Calculations on ZrTlGeTe (space group P4/nmm) with r2SCAN yield a shear modulus of 38 GPa and a Young's modulus of 94 GPa.
Calculations on calcium silicon nitride (space group P3$_1$21) with r2SCAN yield a volume of 12.2 Å³ per atom. In experiments on CaSiN2 (Pbca), the volume is 12.11 Å³/atom (150 K, diffraction).
Calculations on ordered Sn$_{0.5}$Ge$_{0.5}$O (space group Pmma) with r2SCAN+rVV10 yield an energy of formation of -1.28 eV per atom.
With PBE, we obtain for hafnium(IV) nitride (space group Cm) a net moment of 0.00 μB per atom.
With PBE, we obtain for cubic CuRh$_2$O$_4$ a largest atomic moment of 0.28 μB, a magnetisation of 0.15 T, a size of the spin polarisation at Fermi level of 71 % and a lead of parallel spins over the best other order of 7 meV per magnetic atom. In the lab, CuRh2O4 (tetragonally distorted spinel, I41/amd) shows an ordered moment of 0.56 μB (powder, for Cu, 4 K, neutron scattering).
Calculations on Cu1 Fe2 K1 Se4 (space group P2/c) with r2SCAN yield a net moment of 0.00 μB per atom.
Calculations on O4 Os1 V1 (space group I4$_1$md) with r2SCAN yield a net moment of 0.00 μB per atom.
Calculations on Ag1 C2 N2 Na1 (space group C2/c) with HSE06 yield an energy of formation of 0.04 eV per atom.
With r2SCAN, we obtain for Y2Os2Al2B (space group I4/mmm) a net moment of 0.10 μB per atom.
Calculations on lutetium oxybromide (space group Pnma) with r2SCAN+rVV10 yield a density of 7.97 g/cm³, an energy above competing phases of 229 meV/atom and a cohesive energy of 5.94 eV/atom.
Calculations on La1 O4 Sc1 Sr1 (space group Aem2) with PBE yield a theoretical least direct gap of 3.79 eV.
With HSE06, we obtain for Bi2 Br4 O2 Pt1 (space group C2/m) a theoretical least direct gap of 2.29 eV.
With rev-vdW-DF2, we obtain for Cl4 Tl1 Zn1 (space group P1) a net moment of 0.00 μB per atom.
With r2SCAN, we obtain for K1 O4 Os1 Rb2 (space group I4/mmm) a volume of 19.3 Å³ per atom.
With PBE, we obtain for Ti3CO2 (space group Immm) a net moment of 0.00 μB per atom.
With a test of r2SCAN+U's magnetic order (no splitting calculated), we obtain for FeVO3(OH) (space group Pmn21) a mean altermagnetic splitting in HSE06 of 0.000 eV.
With r2SCAN, we obtain for ordered Ba$_{0.5}$Sr$_{0.5}$Fe$_2$O$_4$ (space group P31m) a largest atomic moment of 3.47 μB, a magnetisation of 0.00 T and a lead of parallel spins over the best other order of -463 meV per magnetic atom.
Calculations on lutetium tantalate (space group P2$_1$) with r2SCAN yield an energy of formation of -3.46 eV per atom.
With PBEsol, we obtain for Cu3 Ti1 Zr2 (space group P6$_3$/mmc) a net moment of 0.00 μB per atom.
With r2SCAN+rVV10, we obtain for Be1 Br6 Nb1 (space group P1) an energy of formation of -1.00 eV per atom.
Calculations on Ga2 Pt1 Ru1 (space group Fm$\bar{3}$m) with r2SCAN yield an energy of formation of -0.47 eV per atom.
Calculations on Zr4AlAs (space group I422) with r2SCAN yield a density of 6.38 g/cm³, an energy above competing phases of -17 meV/atom, a cohesive energy of 5.63 eV/atom and a states at Fermi level of 0.43 per eV per atom.
With an optimally tuned hybrid (PBE-based, with a spin-orbit correction), we obtain for Rb2SiF6 (space group Fm-3m) a theoretical excess of the least direct gap over the band gap, by the optimally tuned hybrid of 0.00 eV.
Calculations on As2 Eu1 Mg2 (space group P$\bar{3}$m1) with r2SCAN yield an energy of formation of -1.15 eV per atom.
Calculations on Na4NH2(NH2) (space group Cm) with r2SCAN yield an energy of formation of -0.28 eV per atom.
Calculations on K3Fe2F7 (space group I4/mmm) with r2SCAN yield an energy of formation of -2.73 eV per atom.
Calculations on RbLuF4 (space group P-6) with HSE06 yield a theoretical band gap of 8.78 eV.
With PBE, we obtain for EuSiF6 (space group R-3) a theoretical least direct gap of 0.70 eV.
Calculations on antifluorite silver telluride with PBE yield a volume of 25.5 Å³ per atom. In experiments on Ag2Te (P21/c), the volume is 22.58 Å³/atom (295 K, diffraction).
Calculations on B1 Ca1 Ir2 (space group P6$_2$22) with PBE yield a density of 11.37 g/cm³, an energy above competing phases of 270 meV/atom, a cohesive energy of 6.04 eV/atom and a states at Fermi level of 0.91 per eV per atom.
With an independent-particle absorption spectrum (r2SCAN, shifted to HSE06's gap), we obtain for lithium metaborate (space group P2$_1$2$_1$2$_1$) (gap: HSE06, wavelength: 193, thickness: 500) a theoretical height of the onset of absorption above the band gap of 0.48 eV, a refractive index at 193 nm of 1.74 and a birefringence at 193 nm of 0.009.
Calculations on Cs1 Cu1 Se3 Zn2 (space group P6$_3$/mmc) with HSE06 yield an energy of formation of -0.77 eV per atom.